Calculated properties

GGA-PBEsol gives CuCoCl3I (P1) a mean atomic volume of 27 A^3/atom.
GGA-PBEsol predicts that LiCuAg₃Zn₄ (No. 44) (+1.5% (010) biaxial strain) has a computed E_gap of 0.0 eV.
rVV10 predicts that C6H2Br2N2O (P212121) (at 2 GPa) (remark: doubtful) has a m_h* (harmonic average over directions) of 6.357 mₑ.
GGA-PBEsol predicts that RuCo6 (C2/m) (+0.5% biaxial strain in the (100) plane) has an a-axis length of 7.835 Å, a lattice parameter b of 3.520 Å, a unit-cell parameter c of 5.581 Å, a volumetric mass density of 9.916 g cm⁻³, an average nearest-neighbor distance of 2.443 Å and a minimum first-shell distance around Co of 2.422 Å.
MN12-SX gives Cr₂Ru (No. 227) a computed E_gap of 0.0 eV.
r²SCAN gives Hf₆RhPb₂ (No. 189) (uniaxial strain ∥ [0001]: +2%) a mean lateral strain ε_lat of -0.687 %.
rev-vdW-DF2 predicts that ordered W₀.₇₅Mo₀.₂₅SeTe (No. 6) (under biaxial strain of +3% in the (001) plane, other dimensions fixed) has a density of states N(E) averaged over approximately E_F ± 0.4 eV of 0.329 states/eV per atom, an E(ε) − E(0) of 24.24 meV/atom and a direction-averaged in-plane stress σ_ip (positive for tension) of 5.055 GPa.
Experimentally, CuInS2 (I-42d) has a volume of 21.04 Å³/atom (diffraction). CHGNet 0.3.0+D3(BJ) (machine-learned potential) gives roquesite (CuInS₂) a mean atomic volume of 21 A^3/atom.